Simulation summary

Mg1 Pd5 (#189), lattice fixed to that of RuPd5 / DFT (PBEsol) / DOS within ~0.2 eV of E_F 1.224 states/eV per atom
C1 N2 Ta1 W2 (#8) / BEEF-vdW / DOS within ~0.2 eV of E_F 0.326 states/eV per atom
V5Ni (P2/m), +1.5% biaxial strain in the (001) plane, other dimensions held / DFT (r2SCAN) / DOS within ~0.2 eV of E_F 1.235 states/eV per atom
LuCuSi (P63/mmc) / vdW-DF-cx / DOS within ~0.2 eV of E_F 0.391 states/eV per atom
Ni3 Pb1 (#194) / hybrid DFT (HSE06) / DOS within ~0.2 eV of E_F 0.343 states/eV per atom / Hill shear modulus 59.15 GPa / Young's modulus (Voigt–Reuss–Hill average) 158.0 GPa / elastic stiffness c11 249.8 GPa / elastic stiffness c12 113.8 GPa / elastic stiffness c13 111.0 GPa
Cu1 Sn1 Sr1 (#194) / BEEF-vdW / DOS within ~0.2 eV of E_F 0.952 states/eV per atom
As3 In4 N1 (#38) / r²SCAN+SOC / DOS within ~0.2 eV of E_F 0.117 states/eV per atom
Ag1 Al1 Sn2 Sr1 (#119) / WC (remark: doubtful: it relaxed to a cell whose proportions differ from the given one's by over 8%) / DOS within ~0.2 eV of E_F 0.512 states/eV per atom
B2 Ir3 Sr1 (#191), lattice fixed to that of BaIr3B2 / LDA (VWN) / DOS within ~0.2 eV of E_F 0.181 states/eV per atom
Fe3 Ge1 (#223) / AM05 / DOS within ~0.2 eV of E_F 0.649 states/eV per atom / near-E_F spin polarization -24.92 % / maximum spin magnetic moment on a single atom 2.394 μ_B [measured: Fe3 Ge1 (Pm-3m): ordered moment 2.2 μB (for Fe, magnetization and Mossbauer spectroscopy)]
YGa3Al2 (P-3m1) / MS2 / DOS within ~0.2 eV of E_F 0.202 states/eV per atom
Cd1 Sc1 Zn1 Zr1 (#99) / r²SCAN+D3(BJ) / DOS within ~0.2 eV of E_F 0.754 states/eV per atom / average electron speed at the Fermi level 2.499 10⁵ m/s